DFT results

formula; space group; system; functional; remark; atomic volume [Å3/atom]; measured
orthorhombic perovskite calcium titanium trioxide; -; -; r2SCAN meta-GGA; -; 11.2; volume = 11.18 Å³/atom (diffraction)
NiLuLiSi; F-43m; -; DFT-LDA; -; 13.5; -
BaLiTeF; P4/nmm; -; r2SCAN meta-GGA; -; 24.7; -
PdMn; P4/mmm; +2% biaxial strain in the (001) plane; r2SCAN meta-GGA; "not the ground state; doubtful: it relaxed to a cell whose proportions differ from the given one's by over 8%"; 15.1; unstrained PdMn (P4/mmm): volume = 14.84 Å³/atom (diffraction)
Ti2Ta; Cmmm; -; SevenNet-l3i5 (machine-learned potential); doubtful: it relaxed to a cell whose proportions differ from the given one's by over 8%; 17.5; -
Al2IrCoBe8; P-4m2; at 6 GPa; r2SCAN meta-GGA; -; 8.8; -
MoSiC2; P-4m2; -; DFT (PBEsol); -; 11.6; -
ZnTa2; Fmmm; -; r2SCAN meta-GGA; -; 16.8; -
AlS2; P-1; -; BEEF-vdW; -; 25.2; -
Ru3Ni4Co; Cmm2; -; PET-OMat-S (machine-learned potential); -; 12.0; -
TiMoCo6; P4/mmm; P4/mmm order with 33% unlike pairs; EAM (force field); -; 12.5; -
Pd7Ti; Fm-3m; at 3 GPa; DFT (PBEsol); -; 14.4; -
Sb2STe2; Cm; at 4.5 GPa; DFT-LDA; -; 25.3; -
AlMo4Ti5; P4/mmm; -; r2SCAN meta-GGA; -; 15.9; -
C5H5NO3; Pnma; at 2 GPa; r2SCAN+D3(BJ); -; 8.6; C5H5NO3 (Pnma) at ambient pressure: volume = 10.29 Å³/atom (293 K, diffraction)
V4S6TeSe; P1; -; r2SCAN+D3(BJ); -; 18.8; -
Al2Cu3Ti3Ni2; Pm; -; DFT (PBEsol); doubtful: it relaxed to a cell whose proportions differ from the given one's by over 8%; 13.2; -
ZnSnEu3Te5; R3m; -1.5% biaxial strain in the (0001) plane; DFT (PBEsol); -; 30.0; -
Cu4SnGeTe6; Cm; +1% uniaxial strain along [010]; r2SCAN meta-GGA; -; 27.9; -
hafnium titanate (HfTiO4); P212121; -; DFT (PBEsol); -; 11.8; -
Ca3GdNP2; Immm; -; r2SCAN meta-GGA; -; 22.6; -
PdCu3Co4; P-6m2; -; DFT (PBEsol); -; 11.4; -
FeCs2F5; P4/mmm; -; HSE06 hybrid DFT; -; 22.4; -
TaGeBi; P4/nmm; -; DFT (PBEsol); -; 20.0; -